Calculated properties

| compound | space group | theory | remark | result | experiment |
|---|---|---|---|---|---|
| calcium magnesium sulfide CaMgS2 | R-3m | HSE | - | calculated direct band gap 4.68 eV; density 2.63 g/cm3; formation energy ΔEcp relative to the most competing phases 30 meV atom⁻¹ | - |
| ordered Mg0.4Zn0.6Se | I-4m2 | HSE | - | calculated direct band gap 2.84 eV; calculated electronic band gap Eg with SOC included 2.70 eV | - |
| beta-AlCaNaF6 | - | HSE | - | calculated direct band gap 9.60 eV | - |
| manganese tin oxide MnSn2O6 | P4_2/mnm | r2SCAN+U | - | calculated direct band gap 1.68 eV; calculated electronic band gap Eg with SOC included 1.32 eV | - |
| ZrBi3Ge6O18 | P3 | HSE | - | calculated direct band gap 1.16 eV | - |
| TaBO4 | I4_1/amd | HSE | - | calculated direct band gap 5.29 eV | - |
| CuCd2InSe4 | Cm | HSE | - | calculated direct band gap 0.70 eV; calculated electronic band gap Eg with SOC included 0.66 eV | CuCd2InSe4 (alloy, F-43m): band gap 1.05 eV |
| ordered CuAlSe1.5S0.5 | C2 | HSE | - | calculated direct band gap 2.51 eV; calculated electronic band gap Eg with SOC included 2.48 eV | - |
| CdCu2GeTe2S2 | Pmn2_1 | r²SCAN | - | calculated direct band gap 0.84 eV | - |
| ErCuW2O8 | P2/c | HSE | 4f levels left out | calculated direct band gap 2.26 eV | - |
| BN | Fmm2 | HSE | - | calculated direct band gap 5.93 eV | BN (hexagonal (h-BN), P63/mmc): smallest direct gap 6.4 eV (film, 300 K, photocurrent spectroscopy) |
| Ba6GeO8 | Fm-3m | HSE | - | calculated direct band gap 2.14 eV | - |
| indium niobium oxide InNb3O9 | P2_1 | HSE | - | calculated direct band gap 4.42 eV; calculated electronic band gap Eg with SOC included 4.29 eV | - |
| Nd3S2Br5 | Pnma | HSE | 4f levels left out | calculated direct band gap 3.93 eV | - |
| ZnBeGe2N4 | I-4 | HSE | - | calculated direct band gap 3.77 eV | - |
| delafossite CuPrO2 | - | HSE | 4f levels left out | calculated direct band gap 3.81 eV | - |